DFT results

Q: What does r2SCAN+rVV10 give for the (100) surface of Ba3Al2Si2 (Immm) (10.6 Å film)?
A: The E_vac − E_F is 3.06 eV.

Q: What does DFT (PBE) give for AlGa2P2Sb (#119)?
A: The lattice parameter a is 4.064 angstrom, the length of lattice vector c is 17.14 angstrom, the theoretical density is 4.109 g cm⁻³, the mean nearest-neighbor separation is 2.453 angstrom and the minimum atomic pair distance r_min is 2.414 angstrom.

Q: What does DFT (PBE) give for a (001) slab of MoSi6W2 (#21) (6.6 Å film) (remark: doubtful: it includes the strain energy of another functional's geometry)?
A: The surface formation energy is 2.10 J m-2.

Q: What does revPBE give for diamond cubic Si (Fd-3m)?
A: The longitudinal wave speed c_L in a polycrystal is 8.663 km s⁻¹, the transverse wave speed c_T in a polycrystalline solid is 5.253 km s⁻¹ and the Debye temperature derived from elastic moduli is 628.6 K.
Experiment gives it a longitudinal speed of sound of 9.04 km/s, a transverse speed of sound of 5845 m/s (diamond, 298 K) and a Debye temperature of 658 K (diamond, below 4 K).

Q: What does HSE06@PBE give for 3R-silver aluminate?
A: The computed energy band gap is 2.64 eV.
When it is measured, the band gap is 3.2 eV (3-layer polytype, powder, diffuse reflectance).

Q: What does DFT-LDA give for the (11-20) surface of wurtzite CdS (P63mc) (4.2 Å film)?
A: The surface formation energy is 0.48 J m-2.

Q: What does DFT-LDA give for MnFeTe2 (P-4m2)?
A: The softest optical mode frequency at q = 0 (negative if unstable) is 88.72 cm⁻¹.

Task: estimate the PET-OMAD-S+D3(BJ) (machine-learned potential) result for a 2D slab of SSeZr (#156) (1 layer).
Answer: cleavage energy E_cl 0.71 J m-2

Q: What does DFT (r2SCAN) give for vanadium replacing chromium (site 2 of 3) in Cr5Te8 (#164) (20% V)?
A: The density of states within about 0.4 eV of the Fermi energy is 0.307 states/eV per atom, the spin polarization P close to the Fermi level is 56.93 %, the total spin moment m_s of the cell is 13.26 μB and the maximum atom-resolved spin moment is 3.285 μB.

Task: estimate the PW91 result for a (110) slab of B2 ruthenium monosilicide (10.4 Å film).
Answer: E_vac − E_F 4.79 eV

Task: estimate the DFT (PBE) result for a (110) slab of NiSiV (#216) (3.9 Å film).
Answer: magnetic moment per atom 0.33 Bohr magnetons per atom

Q: What does HSE03 give for N2ScY (#123)?
A: The computed min. direct gap is 0.753 eV.

Q: What does DFT (PBEsol) give for ordered Ga0.5Al0.125In0.375P (#6)?
A: The energy of mixing ΔE_mix (reference states: GaAlP2 and GaInP2, both in space group Pm) is 1.468 meV/atom.

Q: What does PBE+D3 give for a (11-20) slab of BGaInP3 (#156) (3.7 Å film)?
A: The computed min. direct gap is 1.650 eV.

Task: estimate the DFT (PBE) result for a (110) slab of Cs2HgO2 (#139) (12.8 Å film).
Answer: E_vac − E_VBM 3.58 eV

Q: What does DFT-LDA give for a (110) slab of D03 Fe3Ni (7.9 Å film)?
A: The E_vac − E_F is 4.91 eV.